Li8SiGeO8 [Amm2] by DFT-PBEsol (remark: doubtful) -> hole mass (harmonic mean over directions) 2.853 m_e
SrSn2Si2 [P-3m1, no. 164] by DFT-PBEsol -> density of states within about 0.2 eV of the Fermi level 0.261 states/eV per atom
RbLi2CuO2 [I4mm, no. 107] by DFT-PBEsol -> energy of formation -1.29 eV/atom
Mg2SeTe [R3m, no. 160] by DFT (LDA) -> energy of formation -1.03 eV/atom
In2Sb2S3Se3 [R3m, no. 160], at 1 GPa by DFT (r2SCAN) -> hole mass (harmonic mean over directions) 0.601 m_e
MgCd2Zn2S5 [R3m, no. 160] by PET-OMat-S (machine-learned potential) (remark: without LO-TO splitting) -> top optical phonon 372 cm-1
Sr2RuSnO6 [Fm-3m, no. 225] by PW91 -> net moment 0.20 μB/atom
NaVPO5 [C2/c], spins ferromagnetic by DFT (r2SCAN) -> lattice constant a 6.524 Å, lattice constant b 8.467 Å, lattice constant c 6.890 Å, density 3.542 g/cm³, mean distance to the nearest neighbour 1.695 Å, β of the conventional cell 114.3 °
HfZrSe4 [P2_1/m, no. 11], -1% uniaxial strain along [100] by HSE06@PBE -> calculated band gap 1.49 eV
Al5GaP6 [P31m, no. 157], -0.8% biaxial strain in the (0001) plane by PET-MAD-S 1.6 (machine-learned potential) -> volume 20.3 Å³/atom
Ag3CuAl8 [C222, no. 21], +1.6% biaxial strain in the (001) plane, other dimensions held by PET-OMAD-S (machine-learned potential) -> energy relative to the unstrained cell 5.135 meV/atom, mean in-plane stress, positive in tension 2.969 GPa
CaGeCS [Pmm2, no. 25] by DFT-PBE -> volume 20.3 Å³/atom
β-lithium aluminum hydride by PBE+D3(BJ) -> calculated band gap 3.83 eV
B2 NiAl [Pm-3m] by DFT (r2SCAN) -> volume 11.7 Å³/atom; vs experimental value: volume 11.96 Å³/atom (diffraction)
InAlO3 [R32, no. 155] by DFT (LDA) (remark: doubtful: it includes the strain energy of another functional's geometry) -> energy of formation -2.49 eV/atom
AgZn [Pm-3m, no. 221], on the lattice of HfZn by optB88-vdW -> bulk modulus 48 GPa